Calculated properties

AuGeP (P3m1, No. 156); PET-OMat-S (machine-learned potential); lowest Γ-point phonon frequency excluding acoustic modes (imaginary reported as negative) 110.7 cm⁻¹
MgCd₂AsClI₂ (Pm, No. 6); PBEsol+U; me* 0.20 m0
pyrite-type silicon(IV) oxide; DFT-r2SCAN; G_VRH 244.6 GPa; VRH Young's modulus 595.4 GPa; stiffness matrix element C11 698.4 GPa; stiffness matrix element C12 176.6 GPa; stiffness matrix element C44 234.3 GPa; vs experiment: SiO2 (amorphous): shear modulus = 30 GPa (288 K, fibre), Young's modulus = 70 GPa (293 K)
CaYPt₄Ga₂ (P-6m2, No. 187); N12; density of states within about 0.2 eV of the Fermi energy 0.465 states/eV per atom
AlNbO₄ (aluminum orthoniobate) (Cmmm, No. 65), +3% uniaxial deformation along [100]; HSE06+BSE; binding energy Eb of the lowest-energy direct exciton 0.546 eV
KAgO₂ (C2/c, No. 15); SevenNet-l3i5+D3(BJ) (machine-learned potential); ΔEf -0.67 eV atom⁻¹
TiMoRu₃Ni₃ (P4mm, No. 99); DFT-PBEsol; average volume per atom 12.7 Å3/atom
FeCu₄S₄ (I-42m, No. 121), +3% uniaxial deformation along [001]; HISS; average volume per atom 17.3 Å3/atom
SrSnSSe (Pmm2, No. 25); LMBJ; harmonic average of the effective mass of holes over crystal directions 0.205 m0
GaAlInBP₄ (Pm, No. 6); DFT-HSE06; average nearest-neighbor distance around Al (CN = 4) 2.352 Å; average nearest-neighbor distance around In (CN = 4) 2.522 Å
AlCo₂Ni (P4/mmm, No. 123); DFT-PBEsol; average volume per atom 11.0 Å3/atom
LaMo₂C₂ (I4/mmm, No. 139); TM; density of states within about 0.4 eV of the Fermi energy 0.512 states/eV per atom
CrFe₂Ir₉ (P-3m1, No. 164); MACE-MPA-0 (machine-learned potential); G_VRH 205.4 GPa; VRH Young's modulus 508.7 GPa; highest zone-center phonon frequency of the computed cell 220.6 cm⁻¹; alloy formation enthalpy from the Pm-3m parent compounds FeIr₃ and CrIr₃ -2.295 meV per atom; Poisson's ratio (Hill) 0.238; speed of sound (longitudinal, polycrystalline) 5.657 km/s
SrAl₂C₂ (P-3m1, No. 164), ε_biax = +1.6% in the (0001) plane; PET-OMat-S (machine-learned potential); average volume per atom 14.7 Å3/atom
ZnPd₂In (Fm-3m, No. 225); DFT-r2SCAN; density 10.36 g/cm³; ⟨dNN⟩ 2.735 Å; cell length a 6.317 Å; mean Zn-site bond distance (CN = 8) 2.735 Å
ScGa₂N₃ (Imm2, No. 44); PET-OMAD-S (machine-learned potential); G_VRH 63.42 GPa; VRH Young's modulus 168.5 GPa; Poisson's ratio (Hill) 0.329; speed of sound (longitudinal, polycrystalline) 6.981 km/s; transverse sound velocity vt of the polycrystalline aggregate 3.526 km/s; Debye temperature derived from elastic moduli 510.1 K
wurtzite indium monophosphide (P6₃mc, No. 186), -0.75% uniaxial deformation along [1-100]; DFT-r2SCAN (remark: without LO-TO splitting); ω_max(Γ) 333 cm⁻¹; vs experiment: unstrained InP (zinc blende, F-43m): highest zone-centre phonon = 305 cm⁻¹ (single crystal, 300 K, Raman scattering)
Zr₂AgIn (Cmmm, No. 65); PET-OMAD-S (machine-learned potential); average volume per atom 20.2 Å3/atom
Ba₂LaAu (P4/mmm, No. 123); DFT-PBEsol; average volume per atom 37.3 Å3/atom
half-Heusler ZrRhBi, (001)-plane biaxial strain: +2%, cell clamped out of plane; MACE-MPA-0+D3(BJ) (machine-learned potential); strain energy per atom 17.08 meV per atom; average in-plane stress (tensile positive) 5.983 GPa
AuCu4Sn (F-43m); WC; density of states within about 0.2 eV of the Fermi energy 0.354 states/eV per atom
LaLuFe₂O₆ (R32, No. 155); DFT-r2SCAN; density 7.392 g/cm³; ⟨dNN⟩ 2.055 Å; cell length a 5.536 Å; cell length c 13.24 Å; average nearest-neighbor distance around La (CN = 9) 2.642 Å; average nearest-neighbor distance around Lu (CN = 9) 2.562 Å
Li₃Ru (P6₃/mmc, No. 194); HSE03; theoretical band gap 0.00 eV
Co7Al (Fm-3m), +1.5% uniaxial strain along [001], other dimensions held; PET-OMat-S (machine-learned potential); strain energy per atom 1.670 meV per atom; axial stress under uniaxial loading (tensile positive) 3.204 GPa
Ga₃Al₃TeSe₂S₃ (P31m, No. 157), ε_biax = -1% in the (0001) plane; PET-OMat-S+D3(BJ) (machine-learned potential); average volume per atom 23.4 Å3/atom
PdInNiSn₂ (P3m1, No. 156); DFT-PBEsol; ΔEf -0.26 eV atom⁻¹
ZrTiO4 (I41md); DFT-r2SCAN (remark: doubtful: two programs disagree under PBEsol); lowest Γ-point phonon frequency excluding acoustic modes (imaginary reported as negative) 31.58 cm⁻¹
Na₂GeBr₂Cl₂ (Cmmm, No. 65); DFT-HSE06; theoretical band gap 3.69 eV
ZrMo3CN (Imm2); SCAN; density of states within about 0.2 eV of the Fermi energy 0.466 states/eV per atom
LiSbF₆ (lithium antimony hexafluoride) (Fm-3m, No. 225); DFT-PBEsol; average volume per atom 15.3 Å3/atom
Ti2PtS4Se2 (P3m1); r2SCAN+D3(BJ); average volume per atom 20.1 Å3/atom
LuAuO (P4/nmm, No. 129); MS0; ΔEf -2.31 eV atom⁻¹